CuMnO2 (P-1), ε_biax = +2.4% in the (100) plane, all other strains zero by DFT-PBEsol => me* 0.89 m_0
MnGa2Se4 (I-42m), (001)-plane biaxial strain: -0.8% by SevenNet-0 (machine-learned potential) => V/N 25 A^3/atom [experiment: unstrained MnGa2Se4 (I-4): volume 24.76 Å³/atom (diffraction)]
GeSi4C5 (P3m1) by DFT-PBE => V/N 11 A^3/atom
Al2PAs (R3m) by DFT (LDA) => second-order elastic constant C13 41.43 GPa, second-order elastic constant C33 160.9 GPa, second-order elastic constant C44 40.42 GPa
ZrNb4VN6 (P3m1) by DFT-PBE (remark: doubtful: it includes the strain energy of another functional's geometry) => formation energy -1.1 eV/atom
CdAs2O6 (P-31m), (0001)-plane biaxial strain: +2% by DFT-PBEsol => lowest optical-branch frequency at the BZ center (negative for an imaginary mode) 125.5 cm-1, relative permittivity εr (electronic contribution, averaged over directions) 4.375, polarization-averaged long-wavelength refractive index 2.092
RbAu3S2 (C2/m), ε_[010] = -2.25%, uniaxial by DFT-PBE (remark: doubtful) => directionally averaged hole effective mass (harmonic mean) 0.367 m_0
Pb5SnS4Se2 (P1), (001)-plane biaxial strain: -0.5% by DFT-PBEsol => V/N 26 A^3/atom
Fe2CoMn (Cmcm) by PET-OMat-S (machine-learned potential) => arithmetic mean of the Voigt and Reuss shear moduli 140.9 GPa, isotropic Young's modulus in the Voigt–Reuss–Hill (VRH) scheme 311.9 GPa
Ga2SeS (P-6m2) by GW (G0W0 from PBE) => calculated Eg^dir 2.086 eV
Sr2ZrHfO6 (P4/mbm) by DFT-PBE => crystal density 6.392 g/cc, average distance from each atom to its closest neighbor 2.199 Å, lattice parameter along the a axis 5.797 Å, c-axis lattice parameter 8.365 Å
MgGeO2 (Cmc2_1) by DFT (LDA) => calculated Eg^dir 2.323 eV
TiNbSi4 (Amm2), -1.5% biaxial strain in the (001) plane by DFT-PBE => lattice parameter along the a axis 3.541 Å, length of lattice vector b 3.498 Å, c-axis lattice parameter 13.96 Å, crystal density 4.863 g/cc, average distance from each atom to its closest neighbor 2.490 Å, shortest center-to-vertex distance in the Si coordination polyhedron 2.402 Å
BaCuPbO4 (I4mm), ε_biax = +2.25% in the (100) plane, all other strains zero by DFT (LDA) => calculated band-gap energy 0.0 eV
Zr2NbRu3Si3 (Amm2), ε_[010] = -3%, uniaxial by DFT-PBE => electronic DOS in a window of about ±0.2 eV centered on the Fermi energy 0.591 states/eV per atom
CaBGeN (P4/nmm) by DFT-PBEsol => lattice parameter along the a axis 3.746 Å, c-axis lattice parameter 7.880 Å, crystal density 4.131 g/cc, average distance from each atom to its closest neighbor 1.857 Å
FeLa2BiO6 (R-3), -1.6% uniaxial strain along [1-100] by DFT-PBE => net spin moment 0.5 μB/atom
AlN, (0001)-plane biaxial strain: +3.6% by DFT (r2SCAN) (remark: without LO-TO splitting) => highest optical phonon frequency at Γ 716 cm-1 [experiment: AlN (F-43m): highest zone-centre phonon 646 cm⁻¹ (film, infrared spectroscopic ellipsometry)]
Cu3Fe (Fm-3m) by MACE-MPA-0 (machine-learned potential) => second-order elastic constant C11 148.0 GPa, second-order elastic constant C12 153.7 GPa, second-order elastic constant C44 103.8 GPa
CuPt-ordered InGaP2 (R3m) by HSE06@PBE => calculated band-gap energy 1.5 eV [experiment: band gap 1.85 eV (CuPt-ordered, 298 K, ordered alloy, smallest gap observed)]
LaPb2TaO6 (C2/m), -1.5% biaxial strain in the (001) plane by DFT-PBEsol => maximum first-shell bond length around oxygen 2.011 Å, out-of-plane strain normal to (001) 2.168 %
GeBiSb3Te7 (P3m1) by GW (G0W0 from PBEsol) (remark: doubtful: the step to a band edge, which was taken from another method's bands, may not hold here) => calculated band-gap energy 0.3 eV
Ge3Sb4 (P31c) by DFT-PBEsol => formation energy 0.2 eV/atom
PtSn4 (Ccce), ε_biax = +1.5% in the (001) plane, all other strains zero by DFT-PBEsol (remark: doubtful) => elastic strain energy 4.471 meV per atom
LaCuHf2O6 (P4/mmm) by DFT-PBE => arithmetic mean of the Voigt and Reuss shear moduli 53.81 GPa, isotropic Young's modulus in the Voigt–Reuss–Hill (VRH) scheme 145.8 GPa, second-order elastic constant C11 308.0 GPa, second-order elastic constant C12 65.52 GPa, second-order elastic constant C13 110.8 GPa
CdSnO3 (R32) by DFT-PBE => V/N 13 A^3/atom
Cu2ZrSiO6 (R3) by DFT-PBEsol => crystal density 5.729 g/cc, average distance from each atom to its closest neighbor 1.872 Å, lattice parameter along the a axis 5.093 Å, c-axis lattice parameter 13.26 Å, ⟨d⟩ from the Zr site to its 6 NNs 2.112 Å
NiAs-type PtSn (P63/mmc) by revPBE => V/N 21 A^3/atom [experiment: volume 19.91 Å³/atom (diffraction)]
CdSnCl6, 2D form by MACE-MPA-0 (machine-learned potential) => mean 2D Young's modulus 13.97 N/m
delafossite AgAlO2 (R-3m) by GW (G0W0 from PBE) => calculated band-gap energy 2.6 eV [experiment: band gap 3.2 eV (3-layer polytype, powder, diffuse reflectance)]
ZrTiSnS6, 2D form, at the lattice parameters of ZrTiSnSe6 by DFT-PBEsol => me* 0.85 m_0
GaGeSbSe4 (I-4m2) by revPBE (remark: doubtful: it includes the strain energy of another functional's geometry) => formation energy -0.1 eV/atom